Calculated properties

When PbIn<sub>2</sub>C in No. 194 (at the lattice parameters of In<sub>2</sub>SnC) is calculated with r2SCAN, the computed E<sub>gap</sub> is 0.00 eV.
When carbon disulfide in No. 136 is calculated with LDA, the lowest optical phonon frequency at Γ (imaginary shown as negative) is 48.05 cm-1.
We ran optB86b-vdW on Al<sub>12</sub>PtCu in No. 148 and found that its DOS within ~0.4 eV of E<sub>F</sub> is 0.370 states/eV per atom.
When AlCu<sub>3</sub>Ti in No. 63 is calculated with MACE-MPA-0 (machine-learned potential), the lowest optical phonon frequency at Γ (imaginary shown as negative) is 46.40 cm-1.
When Tl<sub>6</sub>Zr in No. 225 is calculated with PET-MAD-S 1.6 (machine-learned potential), the cell volume per atom is 27.7 Å3/atom.
When MgNa<sub>2</sub>H<sub>4</sub> in No. 139 is calculated with RPA@r2SCAN (remark: doubtful: it includes the strain energy of another functional's geometry), the E<sub>f</sub> is -0.31 eV per atom.
When GaIn<sub>3</sub>PSb<sub>3</sub> in No. 6 is calculated with r2SCAN, the average nearest-neighbor distance at the 4-coordinate P site is 2.562 Å.
When C2N2S3 in Pnma (at 2 GPa) is calculated with r2SCAN+D3(BJ), the directional harmonic mean hole mass ⟨1/m<sub>h</sub>*⟩⁻¹ is 2.131 m_e.
When LiAg2TaSe4 in C2 is calculated with r2SCAN, the ρ<sub>calc</sub> is 5.510 g/cm^3, the mean nearest-neighbour distance is 2.483 Å, the lattice parameter along the a axis is 11.65 Å, the b-axis lattice constant is 12.12 Å, the unit-cell edge length c is 7.986 Å and the β (conventional cell) is 129.8 °.
We ran r2SCAN on cobalt monogermanide in No. 194 (from an initial WZ structure) and found that its computed E<sub>gap</sub> is 0.00 eV. When CoGe (P213) is measured, the band gap is 0 eV (metallic, no gap).
When AuAs<sub>3</sub>O<sub>6</sub> in No. 10 is calculated with r2SCAN, the lowest optical phonon frequency at Γ (imaginary shown as negative) is -210.7 cm-1.
When B20 nickel monosilicide in No. 198 ([001]–[110] shear strain: +4.5%) is calculated with OFR2, the DOS within ~0.2 eV of E<sub>F</sub> is 0.331 states/eV per atom.
We ran LDA on VNbMo<sub>2</sub>Se<sub>8</sub> in No. 25 and found that its DOS within ~0.4 eV of E<sub>F</sub> is 0.599 states/eV per atom and its maximum local spin moment is 0.000 μB.
When Ru<sub>3</sub>WTi<sub>2</sub>Ta<sub>2</sub> in No. 99 is calculated with r2SCAN, the C<sub>33</sub> is 421.4 GPa, the C<sub>44</sub> is 68.21 GPa, the ν<sub>VRH</sub> is 0.334, the longitudinal wave velocity of the polycrystalline aggregate is 5.287 km/s, the transverse sound velocity v<sub>t</sub> of the polycrystalline aggregate is 2.639 km/s and the θ<sub>D</sub> from the mean sound velocity is 354.0 K.
When MgLiBN<sub>2</sub> in No. 119 is calculated with HSE06, the bulk modulus is 87 GPa.
We ran r2SCAN on Ga<sub>5</sub>AlCu<sub>2</sub>Ni<sub>2</sub>Ir<sub>2</sub> in No. 107 (pressurized to 16 GPa) and found that its cell volume per atom is 12.0 Å3/atom.